Simulation summary

According to PBE, a (010)-oriented surface of ordered Hf₀.₈Zr₀.₂N (#71) (4.5 Å slab) has a workfunction of 2.8 eV. At the r2SCAN level, a (100)-oriented surface of SnPb₂Se₂Te (#71) (8.7 Å slab) (remark: doubtful: it includes the strain energy of another functional's geometry) shows a surface energy σ of 0.2 J/m². At the LDA level, a (001)-oriented surface of ordered Si₀.₅Ge₀.₅ (#51) (22.2 Å thick hydrogen-passivated film) shows a theoretical band gap of 0.6 eV. When Si0.5Ge0.5 (alloy, amorphous) is measured, the optical gap is 1.45 eV (film, hydrogenated a-Si,Ge:H, about 50 at.% Ge, glow discharge, Tauc plot). At the PBEsol level, a (110)-oriented surface of GaSb-I (4.3 Å slab) shows a theoretical band gap of 0.9 eV. As measured, bulk GaSb (zinc blende, F-43m) has a band gap of 0.81 eV (0 K, temperature-dependent photoluminescence).